Simulation summary

At the SevenNet-0 (machine-learned potential) level, sellaite (MgF2) (-2% (001) biaxial strain) shows a mean atomic volume of 11.0 Å3/atom. Measurements on unstrained MgF2 (P42/mnm) find a volume of 10.73 Å³/atom (diffraction).
At the PBE+D3(BJ) level, ordered GaSe0.5S0.5 (P-6m2) (+2% [1-100] uniaxial strain, lateral dimensions fixed) shows a m_e* of 0.15 m₀.
At the PET-OMat-S+D3(BJ) (machine-learned potential) level, ordered W0.5Mo0.5SeTe (P-6m2) shows a mean atomic volume of 22.0 Å3/atom.
According to PBE+D3(BJ), VReS3Te (P3m1) has a magnetization M of 0.11 μB/atom.
At the MACE-MPA-0 (machine-learned potential) level, cubic perovskite GeTiO3 shows a G_Hill of 59.94 GPa, a VRH Young's modulus of 159.5 GPa, an elastic stiffness constant C11 of 271.9 GPa, an elastic stiffness constant C12 of 99.64 GPa, an elastic stiffness constant C44 of 46.86 GPa and a Hill-averaged Poisson ratio of 0.331.
At the PET-OMAD-S (machine-learned potential) level, MgHg2S3 (Pmn2_1) (remark: without LO-TO splitting) shows an ω_max(Γ) of 341 cm⁻¹.
At the PBE+U level, Mn6BiO8 (Fm-3m) shows a maximum local spin moment of 4.400 Bohr magnetons.
At the PBE+D3(BJ) level, Ge2SiN4 (Cc) (remark: doubtful) shows a hole effective mass m_h* harmonically averaged over directions of 1.329 m₀.
At the DFT-PBEsol level, SbGa2AlN4 (P-42m) shows a mass density of 5.595 g/cm³, a mean NN distance of 1.978 Å, a unit cell dimension a of 4.687 Å, a lattice parameter c of 4.650 Å and a Sb-site bond length averaged over the 4 nearest neighbours of 2.210 Å.
At the DFT-PBE level, TiSi2O6 (C222) (+3% (001) biaxial strain) shows a mean atomic volume of 16.5 Å3/atom.
According to PBE+U, Rb2Mn2NiO4 (C2/c) has a magnetization M of 0.00 μB/atom.
According to DFT-PBEsol, an atomically thin sheet of GeGaSbTe4 (remark: doubtful: it includes the strain energy of another functional's geometry) has a ΔH_f of -0.09 eV per atom.
At the GFN1-xTB (tight binding) level, InGa2As3 (C222) shows a total energy with respect to the I-4m2-ordered phase of -7.231 meV per atom.
At the PET-OMat-S (machine-learned potential) level, CuRhAl2 (P4/mmm) shows an elastic stiffness constant C44 of 100.7 GPa, a Hill-averaged Poisson ratio of 0.350, a longitudinal wave speed c_L in a polycrystal of 5.638 km s⁻¹, a v_t (polycrystal) of 2.705 km s⁻¹ and a θ_D^el of 381.0 K.
According to DFT (r2SCAN), Zr2CSn MAX phase (P63/mmc) (-0.8% uniaxial strain along [11-20]) has a lattice parameter c of 14.67 Å, a mass density of 7.216 g/cm³, a mean NN distance of 2.507 Å, a shortest bond length from Zr to its first coordination sphere of 2.308 Å, a longest Zr–X distance (X = first-shell neighbor) of 2.319 Å and an avg. transverse strain ε_T of 0.199 %. In experiments on unstrained Zr2CSn (P63/mmc), c = 14.57 Å (powder) and the density is 7.16 g/cm³.
At the vdW-DF-C09 level, FeNi2O3 (P-3m1) (remark: not the ground state) shows a magnetization M of 1.13 μB/atom.